DFT results

1. ThRb2Cl4IBr [Cm]: HSE06 hybrid DFT density 3.585 g/cm³, mean distance to the nearest neighbour 2.914 Å, lattice constant a 14.44 Å, lattice constant b 7.583 Å, lattice constant c 6.406 Å, β of the conventional cell 96.92 °
2. Bi2Si2O7 [C2/m], at 6 GPa: r²SCAN+D3(BJ)-ATM lowest optical phonon at the zone centre (negative if imaginary) 64.05 cm⁻¹, mean electronic relative permittivity 4.062, long-wavelength refractive index (mean over directions) 2.015
3. zinc germanide (ZnGe) [Cmc2_1]: PET-OMAD-S (machine-learned potential) formation energy 0.2 eV/atom
4. ScInGaN3 [P3m1], +0.75% uniaxial strain along [0001]: DFT (PBEsol) volume 11 Å³/atom
5. MgZn2S3 [I-4m2], at 3 GPa: DFT (PBEsol) calculated smallest direct gap 2.557 eV
6. titanium niobium tin arsenide (TiNbSn2As2) [P4mm]: HSE06 hybrid DFT formation energy -0.2 eV/atom
7. Y-Cu-Ga compound YCuGa5 [P4/mmm]: HSEsol volume 17 Å³/atom
8. Ta2Co [I4/mcm], +2% biaxial strain in the (110) plane: r2SCAN meta-GGA lattice constant a 6.073 Å, lattice constant c 5.065 Å, density 14.98 g/cm³, mean distance to the nearest neighbour 2.581 Å, shortest distance from Co to its first shell of neighbours 2.533 Å, longest distance from Co to its first shell of neighbours 2.635 Å [experiment: unstrained Ta2Co (I4/mcm): a = 6.116, c = 4.969 Å (diffraction)]
9. Sn2WS2Se4 [P3m1]: r²SCAN+rVV10 (remark: without LO-TO splitting) highest zone-center phonon 344 cm-1
10. scandium nickel silicide (Sc2Ni2Si) [Immm], -1.5% biaxial strain in the (001) plane: HSE06 hybrid DFT density of states within about 0.2 eV of the Fermi level 0.495 states/eV per atom, energy relative to the unstrained cell 5.933 meV/atom, mean in-plane stress, positive in tension -3.988 GPa
11. BiLi2SbSe4 [P2/m]: MACE-MPA-0 (machine-learned potential) volume 24 Å³/atom
12. ordered HgS0.6Te0.4 [Imm2]: HSE06 hybrid DFT calculated band gap 0.0 eV